According to r2SCAN meta-GGA, orthorhombic Ga3InNP2As in Pmm2 (-1.5% (001) biaxial strain) has a unit-cell parameter a of 3.772 angstrom, a unit cell dimension b of 7.478 angstrom, a unit-cell edge length c of 5.441 angstrom, a density of 5.138 g/cc, a mean nearest-neighbour (NN) spacing of 2.182 angstrom and a minimum distance from Ga to its nearest neighbors of 1.969 angstrom.
According to PBEsol+D3(BJ), rhombohedral magnesia (MgO) in R3m has a V/N of 12.0 Å^3/atom. In the lab, MgO (Fm-3m) shows a volume of 9.35 Å³/atom (300 K, diffraction).
According to r2SCAN meta-GGA, monoclinic GeTiO4 in Cc has a longest O bond length in the first coordination shell of 1.805 angstrom.
According to GGA-PBEsol, orthorhombic InAl3AsBi3 in Amm2 has an E_f of 0.01 eV/atom.
According to DFT-LDA, BaSrAsI in R3m (+1.6% biaxial strain in the (11-20) plane, other dimensions held) has an E_strain of 3.951 meV/atom and a mean in-plane normal stress in the tension-positive convention of 1.079 GPa.
According to GGA-PBEsol, orthorhombic PdScAs in Pnma has a calculated Eg of 0.00 eV.
According to HSE06 hybrid DFT, rhombohedral TlCsBr2 in R-3m has a calculated Eg^dir of 4.327 eV.
According to DD-r²SCANH, tetragonal HgLiCsTe2 in I-4m2 has a calculated Eg of 1.71 eV.